{"formula": "Zr₃O", "sg": "R3̄c", "xc": "r2SCAN", "lattice constant a [Å]": 5.657, "cell parameter along the c axis [Å]": 15.59, "density [g/cm³]": 6.680, "average nearest-neighbour interatomic distance [Å]": 2.271, "mean nearest-neighbour (NN) distance of zirconium for a coordination number of 2 [Å]": 2.271, "experimental value": "a = 5.63, c = 15.592 Å (diffraction)"}
{"formula": "Sc₆TeO₁₂", "sg": "R3̄", "case": "gallium on the scandium site (GaSc), 1 of 12 replaced", "xc": "HSE06", "lattice constant a [Å]": 9.233, "cell parameter along the c axis [Å]": 8.686, "mean distance between the dopant and its 6 nearest neighbours [Å]": 2.078, "relative variation of the volume per atom [%]": -0.605}
{"formula": "CuPt₃Fe₂", "sg": "P4/mmm", "xc": "PBEsol", "lattice constant a [Å]": 2.709, "cell parameter along the c axis [Å]": 10.91, "density [g/cm³]": 15.77, "average nearest-neighbour interatomic distance [Å]": 2.630, "mean nearest-neighbour (NN) distance of platinum for a coordination number of 12 [Å]": 2.664}
{"formula": "rock-salt lead monoselenide", "case": "platinum on the lead site (PtPb), x_Pt = 12.5%", "xc": "r²SCAN+rVV10", "lattice constant a [Å]": 6.094, "mean distance between the dopant and its 6 nearest neighbours [Å]": 2.868, "relative variation of the volume per atom [%]": -2.274}
{"formula": "Sb₈Te₃", "sg": "C2/m", "xc": "r²SCAN+D3(BJ)", "lattice constant a [Å]": 7.465, "lattice parameter b [Å]": 4.310, "cell parameter along the c axis [Å]": 21.66}
{"formula": "Cu₅Ni₃Pt₂", "sg": "P6̄m2", "xc": "PBEsol", "lattice constant a [Å]": 2.591, "cell parameter along the c axis [Å]": 20.74}
{"formula": "PdMgSrBa", "sg": "R3m", "xc": "r2SCAN", "lattice constant a [Å]": 4.621, "cell parameter along the c axis [Å]": 25.12}
{"formula": "InPtCoHf", "sg": "R3m", "case": "mercury on the indium site (HgIn), 1 of 8 replaced", "xc": "PBEsol", "lattice constant a [Å]": 4.511, "cell parameter along the c axis [Å]": 11.06, "mean distance between the dopant and its 8 nearest neighbours [Å]": 2.796, "relative variation of the volume per atom [%]": -0.144}
{"formula": "InGa5P4As2", "sg": "Pm", "case": "Se substituting for As (next to 2 Ga and 2 In), 1 in 4", "xc": "r2SCAN", "lattice constant a [Å]": 6.925, "lattice parameter b [Å]": 3.946, "cell parameter along the c axis [Å]": 9.726, "mean distance between the dopant and its 4 nearest neighbours [Å]": 2.604, "relative variation of the volume per atom [%]": 1.105}
{"formula": "GaP (gallium monophosphide)", "sg": "P4₂/mnm", "xc": "r2SCAN", "lattice constant a [Å]": 6.652, "cell parameter along the c axis [Å]": 3.856}
{"formula": "As₃Te₄", "sg": "C2/m", "xc": "r²SCAN+D3(BJ)", "remark": "doubtful: a reported test of magnetic order or of stability may not show what is said of it", "lattice constant a [Å]": 7.440, "lattice parameter b [Å]": 4.002, "cell parameter along the c axis [Å]": 13.50}
{"formula": "Ti₃Al (trititanium aluminide)", "sg": "P6₃/mmc", "case": "nickel on the titanium site (NiTi), 1 of 18 replaced", "xc": "r2SCAN", "lattice constant a [Å]": 5.729, "cell parameter along the c axis [Å]": 4.586, "mean distance between the dopant and its 12 nearest neighbours [Å]": 2.806, "relative variation of the volume per atom [%]": -1.805}